DFT-PBEsol run on AuZn (Pnma) finished: atomic volume = 16 Å^3/atom; vs experiment: AuZn (Pm-3m): volume 15.58 Å³/atom (diffraction)
r²SCAN+rVV10 run on La2FeAlO6 (I4/m), +1.5% (001) biaxial strain (remark: not the ground state) finished: atomic volume = 12 Å^3/atom
optB88-vdW run on HfZrMoRh (F-43m) finished: atomic volume = 18 Å^3/atom
DFT (r2SCAN) run on HfTa3Ti6Ir2 (R3m) finished: atomic volume = 17 Å^3/atom
PET-OMAD-S (machine-learned potential) run on Be3RuTi4 (Im-3m) finished: atomic volume = 13 Å^3/atom
DFT (r2SCAN) run on W3Ag (Cmmm) finished: atomic volume = 16 Å^3/atom
DFT (r2SCAN) run on CdGaAsS (R3m) finished: atomic volume = 24 Å^3/atom
r²SCAN+rVV10+SOC run on Pt3Te4Se2 (R3) finished: atomic volume = 24 Å^3/atom
DFT-PBEsol run on Sr3MgO (Pm-3m) finished: atomic volume = 29 Å^3/atom
DFT (r2SCAN) run on Sc2PbZrO6 (R3) finished: atomic volume = 13 Å^3/atom
PBE0 run on ordered In0.4Al0.6P (I-4m2), at 1 GPa finished: atomic volume = 22 Å^3/atom
DFT-PBEsol run on cadmium indium selenide (I4/m) finished: atomic volume = 28 Å^3/atom
DFT-PBEsol run on PbSnSeTe (R3m) finished: atomic volume = 30 Å^3/atom
r²SCAN+SOC run on SrPtGa (P-6m2) finished: atomic volume = 24 Å^3/atom
DFT-PBEsol run on Sc2HfPt2 (P-3m1) finished: atomic volume = 20 Å^3/atom
LDA+U run on ZnCdSe2 (Cm) finished: atomic volume = 24 Å^3/atom
PET-OMat-S (machine-learned potential) run on GaAl3N3As (Pm), under uniaxial strain of -0.8% in the [100] direction finished: atomic volume = 13 Å^3/atom
r²SCAN+D3(BJ)-ATM run on Cu2ZnGeSeSTe2 (Cm) finished: atomic volume = 23 Å^3/atom
SCAN run on Sr2CaSe3 (P-3m1) finished: atomic volume = 29 Å^3/atom
DFT (r2SCAN) run on Hf2Zr4Ni5Ru (I4mm) finished: atomic volume = 16 Å^3/atom
DFT-PBEsol run on LaY3Sc4Sb4 (I4mm) finished: atomic volume = 25 Å^3/atom
MS-PBEl run on Cs2AgAuTiS4 (C222) finished: atomic volume = 29 Å^3/atom
PET-OMAD-S (machine-learned potential) run on dhcp palladium (P63/mmc) finished: atomic volume = 15 Å^3/atom; vs experiment: Pd (Fm-3m): volume 14.75 Å³/atom (diffraction)
DFT (LDA) run on GaAlS2Se (Cm), under uniaxial strain of -2.4% in the [010] direction finished: atomic volume = 21 Å^3/atom
MACE-MPA-0+D3(BJ) (machine-learned potential) run on NaNb3O8 (C2/c) finished: atomic volume = 13 Å^3/atom; vs experiment: NaNb3O8 (Pmmn): volume 14.05 Å³/atom (diffraction)
PET-OMAD-S (machine-learned potential) run on molybdenum monocarbide (Cmcm), at 8 GPa finished: atomic volume = 11 Å^3/atom
PET-MAD-S 1.6 (machine-learned potential) run on LuMoO4F (P-1) finished: atomic volume = 16 Å^3/atom
DFT (r2SCAN) run on CaYSn2 (Amm2) finished: atomic volume = 29 Å^3/atom
GFN1-xTB (tight binding) run on rhombohedral graphite (carbon), at 3 GPa finished: atomic volume = 8 Å^3/atom; vs experiment: C (R-3m) at ambient pressure: volume 8.74 Å³/atom (diffraction)
PET-MAD-S 1.6 (machine-learned potential) run on ordered In0.4Al0.6As (Imm2) finished: atomic volume = 25 Å^3/atom
OFR2 run on SiSn (R-3m) finished: atomic volume = 27 Å^3/atom
DFT (r2SCAN) run on In2AlP2As (I-4m2), +0.8% (001) biaxial strain finished: atomic volume = 25 Å^3/atom